Calculated properties

Q: What does LAK give for MgHf2O5 [Cmcm]?
A: The cell volume per atom is 13.3 A^3/atom.

Task: estimate the r2SCAN+rVV10 result for PtNi3Si4 [Pm] (remark: doubtful: it includes the strain energy of another functional's geometry).
Answer: formation enthalpy -0.53 eV/atom

Task: estimate the GGA-PBEsol result for ordered Sn<sub>0.2</sub>Si<sub>0.8</sub>C [Imm2, no. 44] (+1% biaxial strain in the (001) plane).
Answer: a 3.198 angstrom, lattice constant b 16.07 angstrom, c-axis lattice parameter 4.453 angstrom, density ρ 4.226 g/cm^3, mean nearest-neighbor separation 1.913 angstrom and minimum first-shell coordination distance d<sub>min</sub> of Sn 2.114 angstrom

Task: estimate the HSE result for In<sub>2</sub>Cd<sub>3</sub>SnO<sub>8</sub> [Cm, no. 8].
Answer: calculated minimum direct band gap 1.735 eV

Q: What does HSEsol give for σ-Ni<sub>2</sub>P<sub>2</sub>O<sub>7</sub> (-2% biaxial strain in the (001) plane) (remark: not the ground state)?
A: The calculated bandgap is 4.91 eV.

Q: What does GGA-PBE give for Ti<sub>6</sub>V<sub>2</sub>C<sub>5</sub> [R-3m, no. 166]?
A: The net magnetization is 0.00 μB/atom.

Q: What does r²SCAN give for Al<sub>3</sub>Ge<sub>2</sub> [P4/mbm, no. 127]?
A: The formation enthalpy is 0.27 eV/atom.

Q: What does LDA give for PbZnSe<sub>2</sub> [R-3m, no. 166]?
A: The bulk modulus B is 29 GPa.

Task: estimate the GGA-PBE result for SiO<sub>2</sub> [Ima2, no. 46] (-1.6% biaxial strain in the (001) plane) (remark: doubtful).
Answer: hole effective mass m<sub>h</sub>* harmonically averaged over directions 3.442 m0

Q: What does LDA give for TaVN<sub>2</sub> [P4/mmm, no. 123]?
A: The calculated bandgap is 0.00 eV.

Q: What does PET-MAD-S 1.6 (machine-learned potential) give for kesterite-type Cu<sub>2</sub>ZnSnS<sub>4</sub> (+1.12% shear strain between [100] and [001])?
A: The energy relative to the unstrained structure is 0.323 meV per atom and the τ is 0.473 GPa.

Q: What does PBEsol+SOC give for Au2In [P63/mmc] (at 10 GPa)?
A: The DOS near E<sub>F</sub> (about ±0.2 eV) is 0.229 states/eV per atom.

Task: estimate the GGA-PBEsol result for Ir<sub>2</sub>Pd [I4/mmm, no. 139] (-1.6% biaxial strain in the (001) plane).
Answer: cell volume per atom 14.0 A^3/atom

Q: What does r²SCAN give for zinc-blende BP [F-43m]?
A: The hole effective mass m<sub>h</sub>* harmonically averaged over directions is 0.265 m0.

Q: What does LDA give for GeSi<sub>2</sub>O<sub>6</sub> [C222, no. 21] (+2% uniaxial strain along [001])?
A: The cell volume per atom is 14.4 A^3/atom.

Q: What does r²SCAN give for Al [Fm-3m] (at 8 GPa)?
A: The calculated bandgap is 0.00 eV.
Experimentally, Al (Fm-3m) at ambient pressure has a band gap of 0 eV (a metal, no gap).

Task: estimate the r²SCAN result for zinc-blende GaAs [F-43m, no. 216].
Answer: cell volume per atom 22.9 A^3/atom
When it is measured, the volume is 22.59 Å³/atom (diffraction).

Task: estimate the LDA result for Zr2WTaSi4 [Pm].
Answer: DOS near E<sub>F</sub> (about ±0.2 eV) 0.593 states/eV per atom

Task: estimate the MACE-MPA-0 (machine-learned potential) result for W4GeSi7 [Pm] (+0.8% biaxial strain in the (001) plane).
Answer: energy relative to the unstrained structure 3.394 meV per atom and mean in-plane stress (negative in compression) 4.880 GPa

Q: What does GFN1-xTB (tight binding) give for WSSe [Cm, no. 8] (+0.8% biaxial strain in the (100) plane)?
A: The hole effective mass m<sub>h</sub>* harmonically averaged over directions is 0.710 m0, the energy relative to the unstrained structure is 1.559 meV per atom and the mean in-plane stress (negative in compression) is 1.706 GPa.

Q: What does GGA-PBE give for ordered MgS<sub>0.5</sub>Se<sub>0.5</sub> [P3m1, no. 156] (at 6 GPa)?
A: The cell volume per atom is 22.6 A^3/atom.

Task: estimate the PET-MAD-S 1.6 (machine-learned potential) result for Li3In [Fm-3m].
Answer: polycrystalline shear modulus in the Voigt-Reuss-Hill approximation 9.98 GPa, modulus of elasticity (Hill average) 26.34 GPa, c<sub>11</sub> 27.58 GPa, c<sub>12</sub> 22.71 GPa, c<sub>44</sub> 22.91 GPa and Poisson's ratio (Voigt–Reuss–Hill average) 0.320

Task: estimate the MACE-MPA-0 (machine-learned potential) result for Al<sub>2</sub>Ga<sub>2</sub>P<sub>3</sub>As [Pm, no. 6].
Answer: cell volume per atom 21.6 A^3/atom

Task: estimate the Stillinger-Weber (force field) result for ordered Cd<sub>0.5</sub>Hg<sub>0.5</sub>S [Pmm2, no. 25] (-2% biaxial strain in the (100) plane).
Answer: cell volume per atom 24.4 A^3/atom

Q: What does GGA-PBEsol give for Ga<sub>5</sub>P<sub>2</sub>As<sub>2</sub>Sb [R3m, no. 160]?
A: The a is 4.003 angstrom, the c-axis lattice parameter is 49.12 angstrom, the density ρ is 4.984 g/cm^3 and the mean nearest-neighbor separation is 2.417 angstrom.

Q: What does PET-MAD-S 1.6 (machine-learned potential) give for Sn2ZrTiO6 [P4mm]?
A: The cell volume per atom is 13.8 A^3/atom.

Task: estimate the RPBE result for a two-dimensional structure of SnSSe (remark: doubtful).
Answer: CBM depth below vacuum 5.02 eV

Task: estimate the MACE-MPA-0 (machine-learned potential) result for MnTiO<sub>3</sub>-II (at 2.5 GPa).
Answer: cell volume per atom 11.2 A^3/atom
In experiments on MnTiO3 (R-3) at ambient pressure, the volume is 10.89 Å³/atom (diffraction).

Task: estimate the Tersoff (force field) result for ordered Ge<sub>0.375</sub>Si<sub>0.625</sub> [Cm, no. 8] (-0.75% uniaxial strain along [100]).
Answer: lowest ω<sub>opt</sub>(Γ) (< 0 if imaginary) 135.9 cm⁻¹

Q: What does GGA-PBEsol give for ordered Cs<sub>0.75</sub>Rb<sub>1.25</sub>O [R3m, no. 160]?
A: The cell volume per atom is 32.4 A^3/atom.

Task: estimate the GW (G0W0 from PBEsol) result for ordered Sc<sub>0.5</sub>Al<sub>0.5</sub>N [P3m1, no. 156] (-3.6% uniaxial strain along [11-20]).
Answer: calculated minimum direct band gap 4.467 eV

Q: What does SCAN give for Ge15C [Amm2] (remark: doubtful: it includes the strain energy of another functional's geometry)?
A: The formation enthalpy is 0.16 eV/atom.